DFT results

According to r²SCAN+rVV10, MgVO3 (Cmcm) (remark: doubtful: it includes the strain energy of another functional's geometry) has an E_form of -2.9 eV per atom. At the revTPSS level, orthorhombic WHfC2 (Pmm2) (same cell size and shape as TaWC2) shows an electronic density of states near the Fermi level (within about 0.2 eV) of 0.709 states/eV per atom and a mean magnitude of the group velocity on the Fermi surface of 3.226 10⁵ m/s. According to PBE, tetragonal NbBiSr2O6 (P4/mmm) (at 5 gigapascals) has an electronic density of states near the Fermi level (within about 0.2 eV) of 0.130 states/eV per atom. According to r2SCAN, cubic cesium antimonide (uniaxially strained by -2% along [110]) has an effective mass of electrons of 0.23 m_e. At the PBEsol level, ZnCdO2 (P4/mmm) (+2.4% biaxial strain in the (100) plane) shows a lowest Γ-point phonon frequency excluding acoustic modes (imaginary reported as negative) of -148.5 1/cm. According to PBE, GaAl3O6 (R-3) (+2% biaxial strain in the (0001) plane) has a theoretical band gap E_g of 4.1 eV. When GaAl3O6 (alloy, R-3c) is measured, the band gap is 7.88 eV (film, XPS energy-loss onset). At the LDA level, smithsonite (zinc carbonate) (R-3c) shows a mean atomic volume of 9 A^3/atom. In experiments on it, the volume is 9.39 Å³/atom (diffraction). According to GLLB-SC, 1T-hafnium disulfide (uniaxially strained by -1% along [1-100]) has a theoretical direct gap E_g,dir of 2.712 eV.